Computed values

| compound | space group | case | method | remark | volume per atom [Å^3/atom] | experimental value |
|---|---|---|---|---|---|---|
| titanium nitride Ti$_2$N | R$\bar{3}$m, no. 166 | - | DFT-PBEsol | - | 12 | Ti2N (I41/amd): volume 12.58 Å³/atom (diffraction) |
| lanthanum yttrium tantalum oxide LaYTa$_2$O$_8$ | P2, no. 3 | (001) in-plane biaxial strain of +1.2% | DFT-r2SCAN | - | 13 | - |
| CaPbCdO$_2$Br$_2$ | Cm, no. 8 | - | SevenNet-l3i5 (machine-learned potential) | - | 23 | - |
| Sr-Ir-Zn compound SrIrZn | P$\bar{6}$m2, no. 187 | - | DFT-PBEsol | - | 22 | - |
| MgCd3Se4 | P-43m | - | DFT-r2SCAN | - | 28 | - |
| hafnium zirconium boride HfZr$_3$B$_4$ | Cm, no. 8 | - | DFT-r2SCAN | - | 13 | - |
| Cd$_4$SSe$_3$ | P$\bar{4}$m2, no. 115 | - | SG4 | - | 27 | - |
| magnesium vanadium chloride MgV$_2$Cl$_6$ | C2/m, no. 12 | - | optPBE-vdW | not the ground state | 22 | - |
| bismuth aluminum gallium oxide Bi$_2$AlGaO$_6$ | Cm, no. 8 | - | SevenNet-0 (machine-learned potential) | - | 13 | - |
| Ca$_5$TeSe$_4$ | Immm, no. 71 | at 1 GPa | BLYP | - | 28 | - |
| Ti-Ir compound TiIr$_4$ | I4/m, no. 87 | - | DFT-r2SCAN | - | 14 | - |
| mercury zinc selenide HgZn$_3$Se$_4$ | R3m, no. 160 | - | Stillinger-Weber (force field) | - | 24 | - |
| Au-Cu-Zn compound AuCu$_2$Zn | I$\bar{4}$m2, no. 119 | - | DFT-r2SCAN | - | 14 | - |
| cesium iridium telluride CsIrTe$_2$ | R$\bar{3}$m, no. 166 | uniaxial [0001] strain of +1.5% | PET-OMat-S+D3(BJ) (machine-learned potential) | - | 30 | - |
| lutetium scandium nitride LuSc$_2$N | R$\bar{3}$m, no. 166 | - | rev-vdW-DF2 | - | 19 | - |
| TaCr | Pm-3m | - | vdW-DF3-opt2 | - | 15 | - |
| barium silicide BaSi$_2$ | P6$_3$mc, no. 186 | - | DFT-PBEsol | - | 26 | BaSi2 (P-3m1): volume 25.20 Å³/atom (diffraction) |
| RuSi | Pnma | - | DFT (LDA) | - | 13 | - |
| barium strontium arsenide Ba$_2$SrAs$_2$ | P$\bar{3}$m1, no. 164 | (0001) in-plane biaxial strain of +0.75% | PET-OMAD-S (machine-learned potential) | - | 35 | - |
| AuGaSeTe | Cc, no. 9 | - | DFT-HSE06 | doubtful: it relaxed to a cell whose proportions differ from the given one's by over 8% | 28 | - |
| SnNbAsO$_6$ | P312, no. 149 | - | DFT-HSE06 | - | 12 | - |
| Li6AsP | P-6m2 | 1 + 1 superlattice | DFT-PBEsol | - | 15 | - |
| magnesium tungsten fluoride MgWF$_6$ | Fm$\bar{3}$m, no. 225 | - | DFT (LDA) | - | 15 | - |
| TiNiGe | P-62m | - | r2SCAN-L | - | 14 | - |
| HgSiF6 | R-3 | - | DFT-HSE06 | - | 13 | - |
| Ca2IrInN | P4/mmm | - | r2SCAN+SOC | - | 20 | - |
| NiCuZnAl | F-43m | - | PET-OMat-S (machine-learned potential) | - | 12 | - |
| Ir-Cd-Ga compound Ir$_2$CdGa | P4/mmm, no. 123 | - | optB86b-vdW | - | 15 | - |
| Hf-Zr-Au compound HfZrAu$_2$ | P4mm, no. 99 | - | r2SCAN+SOC | - | 19 | - |
| Ag$_2$Ga$_2$STe$_3$ | C2, no. 5 | at 1.5 GPa | DFT-PBEsol | - | 27 | - |
| Ca-La-Ru-Sn compound CaLaRu$_2$Sn$_2$ | P4mm, no. 99 | (001) in-plane biaxial strain of +3% | HSE12s | - | 25 | - |
| InGa$_2$AsSb$_2$ | P3m1, no. 156 | (0001) in-plane biaxial strain of -2.4% | DFT-PBEsol | - | 28 | - |